{"formula": "InB7N4P4", "sg": "Pmm2", "xc": "GFN1-xTB (tight binding)", "lowest optical-branch frequency at the BZ center (negative for an imaginary mode) [1/cm]": -230.6}
{"formula": "Ti3VSi2Ge2", "sg": "Pm", "case": "biaxially strained by -1.2% in the (010) plane", "xc": "r²SCAN", "a [Å]": 4.925, "b [Å]": 3.695, "c [Å]": 6.468, "density ρ [g cm⁻³]": 5.587, "average nearest-neighbor distance ⟨d_NN⟩ [Å]": 2.482, "shortest Ge–neighbor distance in the first coordination shell [Å]": 2.503}
{"formula": "WNi", "sg": "P4/mmm", "case": "+0.8% biaxial strain in the (001) plane", "xc": "r²SCAN", "DOS within ~0.2 eV of E_F [states/eV per atom]": 0.822, "mean magnitude of the group velocity on the Fermi surface [10⁵ m/s]": 4.313, "energy relative to the unstrained structure [meV/atom]": 2.165, "mean in-plane normal stress in the tension-positive convention [GPa]": 3.381}
{"formula": "elpasolite caesium silver indium chloride", "case": "uniaxial strain ε = +1% along [111]", "xc": "HSE06@PBE", "calculated band gap [eV]": 2.3}
{"formula": "Cs3KBrICl2", "sg": "P4/mmm", "case": "applied [001]–[100] shear of +4.5%", "xc": "PBEsol", "average nearest-neighbor distance ⟨d_NN⟩ [Å]": 3.481, "shortest Cl–neighbor distance in the first coordination shell [Å]": 3.481, "longest Cl–X distance (X = first-shell neighbor) [Å]": 3.584}
{"formula": "silicon(IV) oxide (SiO2)", "sg": "Pna21", "case": "uniaxial strain ε = -0.8% along [001]", "xc": "non-SCC DFTB (tight binding)", "remark": "without LO-TO splitting", "highest phonon wavenumber at q = 0 (without LO–TO splitting) [1/cm]": 1173, "experiment": "unstrained SiO2 (P42/mnm): highest zone-centre phonon = 966.2 cm⁻¹ (Raman)"}
{"formula": "ReMoS4", "case": "2D slab, +3% in-plane biaxial strain", "xc": "MS2", "vacuum work function [eV]": 4.5}
{"formula": "WZrN2", "sg": "P-3m1", "xc": "PET-OMat-S (machine-learned potential)", "elastic tensor component C44 [GPa]": 232.7, "ν_VRH": 0.226, "longitudinal wave velocity of the polycrystalline aggregate [km s⁻¹]": 6.981, "S-wave velocity of the polycrystalline material [km s⁻¹]": 4.155, "θ_D from elastic constants [K]": 612.5}
{"formula": "GeSiO4", "sg": "P321", "xc": "PBEsol", "ΔE_f [eV/atom]": -2.3}
{"formula": "Hf3V2Te10", "sg": "P-3m1", "xc": "PBE+D3(BJ)", "spin polarization around the Fermi energy [%]": 44.82, "highest spin magnetic moment among all atomic sites [μ_B]": 1.341}
{"formula": "alpha-Si3N4", "sg": "P31c", "xc": "LAK", "harmonic average of the effective mass of holes over crystal directions [m_e]": 1.432}
{"formula": "In2NiCo", "sg": "P4/mmm", "xc": "RPBE", "total magnetic moment per atom [Bohr magnetons per atom]": 0.2}